Compound & Space group & Case & Theory & Remark & Theoretical band gap [eV] & lab value \\
\hline
Ga3PAs2 & P3m1 & - & GGA-PBE & - & 0.8 & - \\
PdCuAgSb & F-43m & lattice fixed to that of AgCuPdAl & LAK & - & 0.0 & - \\
GeSi2 & C2/m & - & GGA-PBEsol & - & 0.4 & - \\
SnTiPb2O6 & P4mm & - & PBEsol0 & - & 2.9 & - \\
VNbTa2Si2 & P3m1 & - & TPSS & - & 0.0 & - \\
TiHfO4 & C2 & +2% biaxial (001) strain at constant perpendicular cell length & B3LYP & - & 4.5 & TiHfO4 (orthorhombic, Pbcn): optical gap = 3.42 eV (film, annealed, indirect allowed transition, XPS Hf:Ti 0.38:0.62, optical absorption) \\
infinite-layer SrFeO2 & P4/mmm & spins ferromagnetic & HSE03 & - & 0.0 & - \\
Al4PAs3 & Pmm2 & +3% biaxial strain in the (001) plane, other dimensions held & GW (G0W0@PBE) & - & 1.9 & - \\
Cd3Hg3STe5 & Pmmm & under 1.5 GPa pressure & GGA-PBE & - & 0.0 & - \\
cubic HfO2 & Fm-3m & at 6 GPa & GGA-PBE & doubtful & 3.8 & HfO2 (phase not stated) at ambient pressure: band gap = 6.0 eV \\
cubic AlSb & - & -2% uniaxial strain parallel to [111] & LDA & - & 0.9 & unstrained AlSb (F-43m): band gap = 1.6 eV (300 K) \\
Zn2SrN2 & P2/m & +1.6% uniaxial strain parallel to [100] & r²SCAN & - & 0.0 & unstrained Zn2SrN2 (P-3m1): band gap = 1.6 eV (powder) \\